[PET-MAD-S 1.6 (machine-learned potential)] Ta3VS10 [Pm] (remark: without LO-TO splitting): highest zone-center phonon = 462 cm-1
[rSCAN] simple cubic Bi [Pm-3m]: density of states within about 0.2 eV of the Fermi level = 0.520 states/eV per atom, mean Fermi velocity = 17.63 10⁵ m/s
[PW91] ordered Mg0.2Cd0.2Zn0.6S [R3m]: formation energy = -0.93 eV/atom
[DFT (LDA)] Y4AsO4Cl [P2/m], +0.5% uniaxial strain along [010]: electron effective mass = 0.64 m_e
[PBE+D4] ordered Hg0.75Zn0.25 [Pm-3m] (remark: doubtful): mean Fermi velocity = 11.76 10⁵ m/s
[PET-OMAD-S (machine-learned potential)] IrPd2Ni5Si8 [Pm]: volume = 12.9 Å³/atom
[DFT-PBEsol] Fe3CoPdNi [Amm2], uniaxial strain ∥ [001]: -0.75%: lattice constant a = 3.575 Å, lattice constant b = 3.651 Å, lattice constant c = 10.67 Å, density = 9.339 g/cm³, mean distance to the nearest neighbour = 2.480 Å, shortest distance from Pd to its first shell of neighbours = 2.555 Å
[CHGNet 0.3.0 (machine-learned potential)] CsLaNF [R3m], uniaxial strain ∥ [11-20]: -3%: volume = 22.8 Å³/atom
[DFT-r2SCAN] ordered ScIn0.5Ga0.5O3 [P-3m1], uniaxial strain ∥ [0001]: -1.5%: calculated band gap = 2.50 eV
[DFT-PBE] B2 RuGa [Pm-3m]: density of states within about 0.2 eV of the Fermi level = 0.916 states/eV per atom, mean Fermi velocity = 4.720 10⁵ m/s
[DFT-PBE] BaSrCoNiO5 [Pmmm], -4.5% biaxial strain in the (100) plane: magnetic moment = 0.41 μB/atom
[DFT-HSE06] zinc blende aluminum phosphide: calculated smallest direct gap = 4.043 eV [measured: smallest direct gap 3.63 eV (zincblende, at zone centre, extrapolated to 0 K)]
[DFT-PBEsol] CaCd2S3 [Cmmm]: density = 4.226 g/cm³, mean distance to the nearest neighbour = 2.589 Å, lattice constant a = 5.150 Å, lattice constant b = 14.60 Å, lattice constant c = 3.773 Å, mean distance from the Ca site to its 8 nearest neighbours = 3.068 Å
[DFT-PBEsol] costibite cobalt antimony sulfide [Pmn21]: lattice constant a = 3.583 Å, lattice constant b = 4.787 Å, lattice constant c = 5.755 Å, density = 7.158 g/cm³, mean distance to the nearest neighbour = 2.316 Å, shortest distance from S to its first shell of neighbours = 2.246 Å [measured: a = 3.608, b = 4.873, c = 5.852 Å (diffraction, on the paper's own axes), density 6.87 g/cm³ (marcasite type, 298 K, ordered, mineral costibite, X-ray density)]
[MACE-MPA-0 (machine-learned potential)] epsilon-iron monosilicide, at a pressure of 8 GPa (remark: without LO-TO splitting): highest zone-center phonon = 425 cm-1 [measured: FeSi (cubic B20, P213) at ambient pressure: highest zone-centre phonon 454 cm⁻¹ (single crystal, 4 K, far-infrared reflectivity)]
[MACE-MPA-0 (machine-learned potential)] GeZrO4 [P-4m2]: lowest optical phonon at the zone centre (negative if imaginary) = -69.03 cm⁻¹
[MACE-MPA-0 (machine-learned potential)] ordered PbZr0.5Ti0.5O3 [P4mm]: energy relative to the I4mm structure = -11.87 meV/atom
[PBE+U] La3CoO6 [Cmc21]: lattice constant a = 9.461 Å, lattice constant b = 11.87 Å, lattice constant c = 5.698 Å
[DFT-PBEsol] Ba3C [P63/mcm]: density of states within about 0.2 eV of the Fermi level = 0.867 states/eV per atom
[DFT (LDA)] ordered Zn0.5Cd0.5Sc2O4 [F-43m]: calculated band gap = 2.96 eV
[HSEsol] SiO2 [I41/amd]: calculated smallest direct gap = 8.889 eV [measured: SiO2 (P42/mnm): optical gap 8.75 eV (single crystal, 290 K, optical absorption threshold)]
[PBE+D3(BJ)] WNbSSe3 [P3m1]: formation energy = -0.78 eV/atom
[DFT-PBEsol] ordered Sc0.5In0.25Ga0.25N [P2/m]: volume = 11.1 Å³/atom
[WC] YScO3 [P3m1]: calculated smallest direct gap = 4.046 eV